Formula & Symmetry & System & Method & Remark & Result & measured \\
\hline
monoclinic C$_{2}$H$_{8}$N$_{6}$NiS$_{2}$ & P2$_{1}$/c, no. 14 & at 4 GPa & LDA & doubtful & electron band mass 2.30 m₀ & - \\
triclinic C$_{5}$H$_{10}$N$_{2}$NiO$_{8}$ & P$\bar{1}$, no. 2 & - & r2SCAN+rVV10 & - & lowest optical phonon frequency at Γ (imaginary shown as negative) 37.72 cm⁻¹ & - \\
trigonal Au$_{5}$Bi$_{2}$CuGa$_{2}$ & P3m1, no. 156 & - & r2SCAN & - & density of states within about 0.2 eV of the Fermi energy 0.341 states/eV per atom & - \\
tetragonal CoRu$_{3}$V$_{4}$ & P4/mmm, no. 123 & - & SevenNet-0 (machine-learned potential) & - & G$_{VRH}$ 39.12 GPa; polycrystalline Young's modulus (Hill) 110.5 GPa; second-order elastic constant C$_{11}$ 309.2 GPa; second-order elastic constant C$_{12}$ 205.1 GPa; second-order elastic constant C$_{13}$ 201.1 GPa; second-order elastic constant C$_{33}$ 198.2 GPa & - \\
MoSiGe & P3212 & -1.5% biaxial strain in the (11-20) plane & HSE06 & - & calculated E$_{gap}$ 0.49 eV & - \\
monoclinic AsBi$_{2}$Ge$_{8}$P$_{3}$ & Pm, no. 6 & - & r2SCAN & - & avg. 1NN shell distance (Ge site) 2.750 Å & - \\
monoclinic HfO$_{8}$Ta$_{3}$ & P2/c, no. 13 & - & r2SCAN-L & doubtful: the cells may differ in a second way, such as a distortion that only some of them made, so their differences needn't come from the stated change & density of states within about 0.4 eV of the Fermi energy 0.558 states/eV per atom & - \\
monoclinic ordered WGe$_{0.75}$Si$_{1.25}$ & Cm, no. 8 & (010) plane strained biaxially by +2.4% & r2SCAN & - & density of states within about 0.4 eV of the Fermi energy 0.160 states/eV per atom; strain-induced change in total energy 25.24 meV/atom; average in-plane stress (tensile positive) 11.45 GPa & - \\
orthorhombic antimony selenide & Pnma, no. 62 & - & r2SCAN+rVV10 & - & median optical transition energy 2.880 eV & - \\
C12H12Cl4AgN2 & P-1, triclinic & same cell size and shape as C12H12Cl4CuN2 & r2SCAN & doubtful: a missing or small moment may come from starting with too little spin, or none & density of states within about 0.4 eV of the Fermi energy 0.085 states/eV per atom & - \\
rhombohedral Ca$_{4}$Se$_{3}$ & R$\bar{3}$m, no. 166 & - & optB86b-vdW & doubtful: it includes the strain energy of another functional's geometry & formation enthalpy -1.77 eV atom⁻¹ & - \\
rhombohedral Hf$_{7}$Mg$_{2}$O$_{16}$ & R$\bar{3}$, no. 148 & - & SevenNet-0 (machine-learned potential) & without LO-TO splitting & ω$_{max}$(Γ) 768 cm⁻¹ & - \\
CsKSF6 & P312 & on the lattice of CsKSeF6 & HSE06 & - & calculated minimum direct band gap 5.300 eV; median optical transition energy 10.72 eV & - \\
LaTlInBiSe4 & P2/m & - & SCAN & doubtful: it includes the strain energy of another functional's geometry & formation enthalpy -0.96 eV atom⁻¹ & - \\
SiSn & Fm-3m & - & MACE-MPA-0 (machine-learned potential) & - & relative energy E$_{rel}$ (reference: P3m1 structure) 179.9 meV/atom & - \\
rhombohedral InLuSe$_{2}$ & R$\bar{3}$m, no. 166 & - & PBEsol & - & elastic-constant Debye temperature T$_{D}$ 215.3 K & - \\
cubic BCo$_{6}$Hf$_{2}$ & Fm$\bar{3}$m, no. 225 & - & WC & - & formation enthalpy -0.46 eV atom⁻¹ & - \\
gillespite-type CrO$_{10}$Si$_{4}$Sr & - & - & HSE06 & - & G$_{VRH}$ 37.80 GPa; polycrystalline Young's modulus (Hill) 100.1 GPa; second-order elastic constant C$_{11}$ 202.2 GPa; second-order elastic constant C$_{12}$ 86.43 GPa; second-order elastic constant C$_{13}$ 57.55 GPa; second-order elastic constant C$_{33}$ 106.5 GPa & - \\
LiO & Fm-3m & - & SevenNet-l3i5 (machine-learned potential) & - & relative energy E$_{rel}$ (reference: P63/mmc structure) 397.2 meV/atom & - \\
monoclinic AgCu$_{4}$Sn & C2/m, no. 12 & - & BEEF-vdW & - & density of states within about 0.2 eV of the Fermi energy 0.281 states/eV per atom & - \\
cubic silver phosphide & Pm$\bar{3}$m, no. 221 & - & WC & - & formation enthalpy 0.30 eV atom⁻¹ & - \\
D03 trimanganese silicide & - & (001) plane strained biaxially by -0.5% & PBEsol & doubtful & density of states within about 0.2 eV of the Fermi energy 0.999 states/eV per atom; mean carrier speed at the Fermi energy 1.793 10⁵ m/s; spin polarization P close to the Fermi level 71.95 %; maximum local spin moment 2.213 μB; MCA energy (positive for easy-axis anisotropy) 0.002 meV/atom; magnetocrystalline anisotropy constant K (K > 0 for an easy axis) 0.031 MJ/m³ & unstrained Mn3Si (Fm-3m): ordered moment = 0.19 μB (single crystal, for Mn, single-crystal neutron diffraction) \\
trigonal Ag$_{5}$NiRh$_{4}$ & P3m1, no. 156 & - & PBEsol & - & atomic volume 14.8 Å³ per atom & - \\
monoclinic Co$_{2}$Ni$_{3}$Pd$_{3}$ & P2/m, no. 10 & -2% uniaxial strain parallel to [010] & r2SCAN & - & density of states within about 0.2 eV of the Fermi energy 0.955 states/eV per atom; spin polarization P close to the Fermi level -72.89 %; maximum local spin moment 2.030 μB & - \\
orthorhombic NO$_{2}$SrTa & Pmc2$_{1}$, no. 26 & +2% uniaxial strain parallel to [010] & r2SCAN & doubtful: two programs disagree under PBEsol & optical constant k at λ = 193 nm 1.339 & - \\
tetragonal In$_{3}$Ru & P4$_{2}$/mnm, no. 136 & - & r2SCAN & - & calculated minimum direct band gap 0.774 eV & - \\
tetragonal Bi$_{2}$GeLa & P4/mmm, no. 123 & - & PBEsol & - & lowest optical phonon frequency at Γ (imaginary shown as negative) 68.43 cm⁻¹ & - \\
triclinic AuCu$_{2}$GaS$_{4}$ & P1, no. 1 & - & r2SCAN & - & atomic volume 19.1 Å³ per atom & - \\
BaIn2O4 & R-3m & on the lattice of BaBi2O4 & MACE-MPA-0+D3(BJ) (machine-learned potential) & - & second-order elastic constant C$_{44}$ 16.47 GPa; polycrystalline Poisson's ratio ν (Hill average) 0.202 & - \\
rhombohedral FGeSr & R$\bar{3}$m, no. 166 & - & PBEsol+D3(BJ) & doubtful: it includes the strain energy of another functional's geometry & formation enthalpy -2.26 eV atom⁻¹ & - \\
trigonal Cd$_{2}$NbNi$_{2}$Ti & P$\bar{3}$m1, no. 164 & - & PET-OMat-S (machine-learned potential) & - & G$_{VRH}$ 45.51 GPa; polycrystalline Young's modulus (Hill) 122.7 GPa; second-order elastic constant C$_{11}$ 204.5 GPa; second-order elastic constant C$_{12}$ 123.2 GPa; second-order elastic constant C$_{13}$ 70.65 GPa; second-order elastic constant C$_{33}$ 271.5 GPa & - \\
TiSn3S6Se2 & R-3m & - & PBEsol & - & atomic volume 23.1 Å³ per atom & - \\